DFT results

Calculations on delafossite CuGaO2 (R-3m) (+3.6% uniaxial strain along [0001]) with LDA yield a calculated minimum vertical band gap of 1.476 eV. Experiment gives unstrained CuGaO2 (Pna21) a band gap of 1.47 eV (powder, diffuse reflectance absorption edge).

With GGA-PBEsol, we obtain for tetragonal ordered Ga0.25Al0.75N (P-4m2, tetragonal) (under uniaxial strain of +2% in the [001] direction) a lowest zone-center optical phonon frequency (negative if imaginary) of 179.4 1/cm.

Calculations on kotulskite (palladium monotelluride) (at 3 gigapascals) with rev-vdW-DF2 yield a mean density of states in a window of roughly ±0.2 eV centred on EF of 0.490 states/eV per atom and a Fermi-surface average of vF of 5.843 10⁵ m/s.

Calculations on zinc-blende cadmium selenide (+0.5% isotropic strain within the (001) plane) with GGA-PBEsol yield a cell volume per atom of 28.2 Å³ per atom. In experiments on unstrained CdSe (P63mc), the volume is 28.05 Å³/atom (diffraction).